Computed values

HSE06 hybrid DFT predicts that YInO3 (yttrium indium oxide) in Pnma (+3% biaxial strain in the (001) plane) has a lowest optical phonon at the zone centre (negative if imaginary) of 83.52 cm⁻¹.
PET-OMat-S (machine-learned potential) gives the Ta-Pt-Pd compound Ta2PtPd in Cmmm (+1.5% biaxial strain in the (001) plane) a lowest optical phonon at the zone centre (negative if imaginary) of 62.69 cm⁻¹.
HSE06 hybrid DFT predicts that AlGaF6 in R-3 has a lowest optical phonon at the zone centre (negative if imaginary) of 98.35 cm⁻¹.
PET-OMat-S (machine-learned potential) predicts that Ti4RhPd in P4/mmm (-3% biaxial strain in the (001) plane, other dimensions held) has a lowest optical phonon at the zone centre (negative if imaginary) of 107.9 cm⁻¹.
rVV10 gives Zr2HfNbSe8 in C2/m a lowest optical phonon at the zone centre (negative if imaginary) of 57.61 cm⁻¹.
EAM (force field) gives the Ti-Mo-Co compound Ti5MoCo4 in P4/mmm (+0.75% biaxial strain in the (110) plane) a lowest optical phonon at the zone centre (negative if imaginary) of 72.35 cm⁻¹.
DFT (PBEsol) predicts that PtPd5 in Cmmm has a lowest optical phonon at the zone centre (negative if imaginary) of 120.7 cm⁻¹.
DFT (PBEsol) gives ordered Al0.5Ga0.5N in R3m (-1.6% biaxial strain in the (0001) plane) a lowest optical phonon at the zone centre (negative if imaginary) of 111.1 cm⁻¹, a mean electronic relative permittivity of 5.149, a long-wavelength refractive index (mean over directions) of 2.269 and a birefringence (extraordinary less ordinary index) of 0.018. In the lab, Al0.5Ga0.5N (alloy, P63mc) shows an electronic permittivity of 4.4 (film, in the basal plane, infrared ellipsometry).
DFT (PBEsol) gives TiO2 in Pna21 a lowest optical phonon at the zone centre (negative if imaginary) of 22.84 cm⁻¹.
PBE0+SOC gives LiInTe2 (lithium indium telluride) in P-3m1 (at 6 GPa) a lowest optical phonon at the zone centre (negative if imaginary) of 103.8 cm⁻¹.
DFT (PBEsol) gives YSc2InN4 (yttrium scandium indium nitride) in I4/mmm a lowest optical phonon at the zone centre (negative if imaginary) of 106.4 cm⁻¹.
DFT (PBEsol) predicts that the Ni-Pt-Al compound NiPtAl2 in P4/mmm has a lowest optical phonon at the zone centre (negative if imaginary) of 111.4 cm⁻¹.